Simulation summary

Lu$_{2}$ScCo$_{3}$C$_{6}$ (C2); N12; formation energy per atom -0.33 eV atom⁻¹
Rb3TlCl4 (I4/mmm); BLYP (remark: doubtful: it includes the strain energy of another functional's geometry); formation energy per atom -1.82 eV atom⁻¹
Ga$_{5}$NP$_{4}$ (R3m); r²SCAN+SOC; formation energy per atom -0.39 eV atom⁻¹
Na$_{2}$HfAs$_{2}$ (P$\bar{3}$m1); PET-OMat-S (machine-learned potential); formation energy per atom -0.57 eV atom⁻¹
YRuPO (P4/nmm); GGA-PBEsol; formation energy per atom -2.10 eV atom⁻¹
Ga$_{5}$B$_{3}$N$_{6}$As$_{2}$ (P3m1); r²SCAN-L (remark: doubtful: it includes the strain energy of another functional's geometry); formation energy per atom -0.22 eV atom⁻¹
CsAgLi$_{2}$Sn$_{2}$S$_{4}$ (Cm); r²SCAN; formation energy per atom -0.81 eV atom⁻¹
Sn5SeTe4 (R-3m); r²SCAN+SOC; formation energy per atom -0.27 eV atom⁻¹
ordered Ba$_{0.75}$Ca$_{0.25}$ (P4/mmm); GGA-PBEsol; formation energy per atom 0.02 eV atom⁻¹
ilmenite-type cobalt titanate; LDA (remark: doubtful: it includes the strain energy of another functional's geometry); formation energy per atom -2.38 eV atom⁻¹ [experimental value: formation enthalpy = -1208 kJ/mol (298 K, Kubaschewski's thermochemical tables)]
CuAg$_{2}$Sn (I4/mmm); GGA-PBEsol; formation energy per atom 0.04 eV atom⁻¹
ordered PbS$_{0.6}$Se$_{0.4}$ (R$\bar{3}$m); optB88-vdW; formation energy per atom -0.72 eV atom⁻¹
SrRhGa (P4/nmm); r²SCAN+SOC; formation energy per atom -0.70 eV atom⁻¹
TiPtSe$_{4}$ (P$\bar{3}$m1); OFR2 (remark: doubtful: it includes the strain energy of another functional's geometry); formation energy per atom -0.82 eV atom⁻¹
scandium oxysulfide (P$\bar{3}$m1); LDA (remark: doubtful: it includes the strain energy of another functional's geometry); formation energy per atom -3.50 eV atom⁻¹ [experimental value: Sc2O2S (hexagonal, P63/mmc): formation enthalpy = -1828 kJ/mol (298 K)]
Mg3CdSTe3 (R3m); HSE06; formation energy per atom -1.01 eV atom⁻¹
ZrTiMo$_{2}$Si$_{2}$ (P4mm); vdW-DF-cx (remark: doubtful: it includes the strain energy of another functional's geometry); formation energy per atom -0.58 eV atom⁻¹
Zr$_{2}$Pt$_{2}$Se$_{7}$Te (P3m1); r²SCAN+rVV10 (remark: doubtful: it includes the strain energy of another functional's geometry); formation energy per atom -0.99 eV atom⁻¹
CsNaS (P$\bar{6}$m2); r²SCAN+D3(BJ); formation energy per atom -1.27 eV atom⁻¹
CaYNi$_{2}$As$_{2}$ (P$\bar{3}$m1); optB86b-vdW (remark: doubtful: it includes the strain energy of another functional's geometry); formation energy per atom -0.99 eV atom⁻¹
TiHfCN (I$\bar{4}$m2); MACE-MPA-0 (machine-learned potential); formation energy per atom -1.40 eV atom⁻¹
CuHg2GaTe4 (I-42m); GGA-PBEsol; formation energy per atom -0.18 eV atom⁻¹
MgCaTe$_{2}$ (P4/mmm); PET-OMAD-S (machine-learned potential); formation energy per atom -1.20 eV atom⁻¹
BaZrSb2O8 (P-3m1); r²SCAN+D3(BJ)-ATM; formation energy per atom -2.22 eV atom⁻¹
In$_{7}$P$_{3}$AsSb$_{3}$ (R3m); MS0 (remark: doubtful: it includes the strain energy of another functional's geometry); formation energy per atom -0.15 eV atom⁻¹
ZrPtGe (P$\bar{6}$2m); HSE06 (remark: doubtful: it includes the strain energy of another functional's geometry); formation energy per atom -1.12 eV atom⁻¹
MgZn$_{2}$Se$_{2}$Te (P3m1); LAK; formation energy per atom -0.88 eV atom⁻¹
ZrZnAl$_{2}$ (P4/mmm); r²SCAN; formation energy per atom -0.52 eV atom⁻¹
TiNi4 (I4/m); RPA@r²SCAN; formation energy per atom -0.24 eV atom⁻¹
K2NiF4-type dicalcium silicate (I4/mmm); r²SCAN; formation energy per atom -3.17 eV atom⁻¹ [experimental value: Ca2SiO4 (larnite, P21/c): formation enthalpy = -2307 kJ/mol (298 K)]
Fr$_{2}$Li$_{2}$Hg$_{2}$Te$_{3}$Se (C2); r²SCAN; formation energy per atom -0.93 eV atom⁻¹
RbFeTe2 (C2/c); LDA (remark: doubtful: it includes the strain energy of another functional's geometry); formation energy per atom -0.33 eV atom⁻¹